First-principles data

Calculations on cubic Mg₄HfSiO₈ (F-43m, no. 216) with GGA-PBEsol yield a total (electronic + ionic) dielectric constant of 10.
Calculations on monoclinic WMoS₃Se (Cm, no. 8) with PBE+D3(BJ) yield a total (electronic + ionic) dielectric constant of 13.
Calculations on BeCdSi2P4 (I-4) (at 12 GPa) with GGA-PBE (remark: doubtful) yield a total (electronic + ionic) dielectric constant of 12.
Calculations on trigonal W₂S₃Se (P3m1, no. 156) (biaxially strained by +2.4% in the (0001) plane, cell otherwise fixed) with PBE+D3(BJ) (remark: doubtful) yield a total (electronic + ionic) dielectric constant of 12.
With GGA-PBE, we obtain for 3C-AlN a total (electronic + ionic) dielectric constant of 8. In experiments on AlN (F-43m), the static permittivity is 8.07 (film, from the ellipsometric dielectric function).
Calculations on hexagonal In₂GaAlO₆ (P-6m2, no. 187) with GGA-PBE yield a total (electronic + ionic) dielectric constant of 12.
With GGA-PBEsol, we obtain for rhombohedral MgZnO₂ (R3m, no. 160) a total (electronic + ionic) dielectric constant of 8.
Calculations on cubic Mg₄SnSiO₈ (F-43m, no. 216) ((001)-plane biaxial strain: -1.5%) with GGA-PBE yield a total (electronic + ionic) dielectric constant of 10.